| crystal | space group | system | method | remark | result | measured |
|---|---|---|---|---|---|---|
| TiMoS4 | P-6m2, hexagonal | (0001) biaxial strain, ε = -3% | PBE+D3(BJ) | - | V/N 16.9 A^3/atom | - |
| BaCaZr2O6 | Amm2, orthorhombic | - | rigid-ion Morse (force field) | - | softest optical mode frequency at q = 0 (negative if unstable) -68.02 1/cm | - |
| MgCd3S2Se2 | P3m1, trigonal | lattice fixed to that of MgZn3S2Se2 | HSE06@PBE | - | theoretical E_g 2.16 eV | - |
| rock-salt tin monosulfide | - | - | WC | - | polycrystalline longitudinal sound velocity 4.563 km s⁻¹; speed of sound (shear waves, polycrystal) 2.547 km s⁻¹; θ_D^el 293.6 K | SnS (Pnma): longitudinal speed of sound 3715 m/s, or 3.715 km/s (ultrasonic pulse echo), transverse speed of sound 1701 m/s (ultrasonic pulse echo), Debye temperature 198 K (from elastic constants, ultrasonic pulse echo) |
| rhombohedral potassium niobate | R3m, rhombohedral | - | PET-OMAD-S (machine-learned potential) | - | V/N 12.9 A^3/atom | KNbO3 (P4mm): volume 12.98 Å³/atom (diffraction) |
| Heusler CuRh2Sn | - | - | DFT (PBE) | - | V/N 15.0 A^3/atom | volume 14.51 Å³/atom (diffraction) |
| MgNiTi2O6 | R3, rhombohedral | - | rigid-ion Morse (force field) | - | compression modulus 170 GPa | - |
| MgGe3O7 | C2, monoclinic | - | r2SCAN meta-GGA | - | V/N 11.1 A^3/atom | - |
| cubic BaTiO3 | Pm-3m | - | DFT (PBE) | without LO-TO splitting | highest optical phonon frequency at Γ 452 1/cm | BaTiO3 (P4mm): highest zone-centre phonon 519 cm⁻¹ (polycrystal, Raman) |
| Fe2CoPt3Ni2 | Pmm2, orthorhombic | +6.75% [001]/[010] shear strain | DFT-LDA | - | net spin moment 1.27 Bohr magnetons per atom | - |
| Sb2S3 | - | sheet, +0.8% uniaxial strain along a shortest lattice vector | HSE06@PBE | - | CBM depth below vacuum 5.04 eV | - |
| SrPbTi2O6 | P4/mmm, tetragonal | - | r2SCAN meta-GGA | - | theoretical E_g 2.22 eV | Pb0.5Sr0.5TiO3 (alloy): optical gap 3.55 eV (film) |